DFT results

Compound; Space group; Case; Functional; Remark; Result; experiment
Eu₂PBr; R3̄m, rhombohedral; -; PBEsol; -; net moment 3.5 μB per atom; -
VRu₃; Imm2, orthorhombic; -; TPSS; -; theoretical band gap 0.0 eV; -
Ba3GeTe4; P4/mmm; -; r2SCAN; -; "onset of strong absorption (10 per μm) 1.383 eV; reflectance at 589 nm 15.97 %; refractive index at 589 nm 1.855; extinction coefficient at 589 nm 0.824; refractive index at 193 nm 1.707"; -
K₃NbO₄; I4̄2m, tetragonal; -; HSE06; -; "theoretical smallest direct gap 5.121 eV; shear modulus (Hill average) 11.71 GPa; Young's modulus (Hill average) 31.51 GPa; elastic constant C11 46.54 GPa; elastic constant C12 25.93 GPa; elastic constant C13 29.42 GPa"; -
YHI2; P63/mmc; -; rev-vdW-DF2; -; "density 5.439 g/cm³; mean distance to the nearest neighbour 2.705 Å; lattice constant a 3.970 Å; lattice constant c 15.38 Å; mean distance from the Y site to its 3 nearest neighbours 2.292 Å"; -
Hf2TiSi2; C2/m; -; SOGGA11; -; volume 18 Å³ per atom; -
InGa₂; I4/mmm, tetragonal; +2% biaxial strain in the (001) plane; HSE12s; doubtful: the k-mesh, or the interpolation on it, may be too coarse; volume 22 Å³ per atom; -
YV₂Ru₃; P4/mmm, tetragonal; at 12 GPa; LDA; -; density of states within about 0.2 eV of the Fermi level 0.886 states/eV per atom; -
LiCN; Pmmn, orthorhombic; -; PBEsol; -; "density 1.597 g/cm³; mean distance to the nearest neighbour 1.502 Å; lattice constant a 3.150 Å; lattice constant b 4.892 Å; lattice constant c 4.446 Å; mean distance from the Li site to its 8 nearest neighbours 2.401 Å"; LiCN (Pnma): density 1.075 g/cm³ (298 K)
SrNiGe₂; Cmcm, orthorhombic; -2.4% biaxial strain in the (010) plane; PET-OMat-S (machine-learned potential); -; volume 20 Å³ per atom; -
ScFeO₃; P4mm, tetragonal; -; HSE06; -; "largest spin moment on one atom 4.070 μB; median energy of the optical transitions 8.323 eV"; ScFeO3 (R3c): ordered moment 3.71 μB (for Fe, roughly, at 5 K)
YHfSb; P4/nmm, tetragonal; -; PET-MAD-S 1.6 (machine-learned potential); -; energy of formation -0.9 eV per atom; -
SrSbS₄; P1̄, triclinic; +1.5% biaxial strain in the (001) plane; r2SCAN; -; volume 26 Å³ per atom; -
scheelite-type YVO₄; -; -1.5% uniaxial strain along [001]; HSE06; doubtful; mean electron mass 2.97 electron masses; -
MgLa3Ru; Pm-3m; on the lattice of MgLa3Fe; r²SCAN-L; -; density of states within about 0.2 eV of the Fermi level 0.989 states/eV per atom; -
Sn₂C₅Si; Pmm2, orthorhombic; -; vdW-DF2; -; theoretical band gap 0.0 eV; -
Ce₂IrGe; P2₁/m, monoclinic; -; rMS-RPBEl; doubtful: it includes the strain energy of another functional's geometry; energy of formation -0.7 eV per atom; -
Ti₄C₃O; Cmmm, orthorhombic; -; HSE12s; -; theoretical band gap 0.0 eV; -
Ca₈Te₃SeF₈; C2/m, monoclinic; -; PBEsol; -; energy of formation -3.0 eV per atom; -
W₂GaC; P6₃/mmc, hexagonal; -; r2SCAN; -; energy of formation 0.1 eV per atom; -
Hf₆HgBi₂; P6̄2m, hexagonal; -; PBEsol; -; bulk modulus 119 GPa; -
TiCoAgAl; I4̄m2, tetragonal; -; HSE12s; "doubtful: it relaxed to a cell whose proportions differ from the given one's by over 8%; without LO-TO splitting"; top optical phonon 335 cm⁻¹; -
Li2Al2SeS3; Amm2; P1 order with 50% unlike pairs; SG4; -; mean electron mass 0.29 electron masses; -
Cs₂AgGeBr₅Cl; I4mm, tetragonal; -; PET-OMAD-S (machine-learned potential); -; lowest optical phonon at the zone centre (negative if imaginary) 24.90 cm⁻¹; -